formula & space group & case & theory & result & measured \\
\hline
rhombohedral K₂Ge(OH)₆ & R3̄, #148 & - & r2SCAN+rVV10 & density 2.97 g/cm3; energy above the convex hull of competing phases -26 meV per atom; E_coh 3.96 eV atom⁻¹ & - \\
tetragonal intermetallic Sc₄TiCo₅ & P4/mmm, #123 & - & r2SCAN meta-GGA & shear elastic modulus 71 GPa; Young's modulus E 175 GPa & - \\
Sr3CaRhO6 & R-3c & (11-20) surface & r2SCAN meta-GGA & VBM depth below vacuum 2.83 eV & - \\
monoclinic Ca₅Si₂N₆ & C2/m, #12 & - & r2SCAN meta-GGA & density 3.08 g/cm3; energy above the convex hull of competing phases -30 meV per atom; E_coh 5.08 eV atom⁻¹ & - \\
Ti2TcCo & Fm-3m & pair: Co Tc & a learned potential & minimum MLIP antisite pair formation energy (cells relaxed with the MLIP, not with DFT) 0.29 eV; MLIP energy of the most stable alternative ordering relative to the crystal (smallest cells, or any cell if clearly below the crystal, relaxed with the MLIP but not DFT) 6 meV per atom & - \\
rhombohedral Te₄O₉ & R3̄, #148 & - & r2SCAN meta-GGA & cell volume per atom 14.5 Å³/atom & volume = 13.97 Å³/atom (diffraction) \\
Fe13Co2 & C2/m & (310) surface & r2SCAN meta-GGA & γ_surf 2.63 J/m^2 & - \\
trigonal Hf₂TiC₃ (hafnium titanium carbide) & P3̄m1, #164 & - & r2SCAN meta-GGA & cell volume per atom 11.7 Å³/atom & - \\
CoHPO3·H2O & Pca21 & - & r2SCAN+U+rVV10 & largest site-resolved magnetic moment 2.63 μ_B; spontaneous magnetization 0.00 T; lowest energy among non-FM spin configurations, referenced to FM -1 meV per magnetic atom & - \\
monoclinic CoF₃ (cobalt fluoride) & C2/c, #15 & - & r2SCAN+U & density 4.01 g/cm3; energy above the convex hull of competing phases -130 meV per atom & CoF3 (hexagonal, R-3c): density = 3.88 g/cm³ \\
trigonal ScCrTeO₆ & P3̄1c, #163 & - & HSE06 hybrid DFT & calculated E_gap 4.20 eV & - \\
chalcopyrite MgSnP₂ & - & - & DD-r2SCANH with spin-orbit coupling & excess of the smallest direct bandgap over the fundamental bandgap at the DD-r2SCANH level 0.00 eV & - \\